Calculated properties

At the DFT-PBEsol level, B4PBiSb2 [R3m] shows a compression modulus of 108 GPa.
At the DFT-r2SCAN level, chalcopyrite copper aluminum disulfide [#122] (ε = +3% along [001], all other strain components zero) (remark: without LO-TO splitting) shows a maximum zone-center phonon frequency (no LO-TO splitting) of 427 1/cm. Experimentally, unstrained CuAlS2 (I-42d) has a highest zone-centre phonon of 446 cm⁻¹ (single crystal, 300 K, Raman scattering).
At the DFT-PBEsol level, Pt3Ir3GeSi2 [P-62m] shows a softest optical mode frequency at q = 0 (negative if unstable) of -86.60 1/cm.
According to optPBE-vdW, HfMoS₃Te [#156] (biaxial ε∥ = -0.8%, (0001) plane) has a cell volume per atom of 22 Å^3/atom.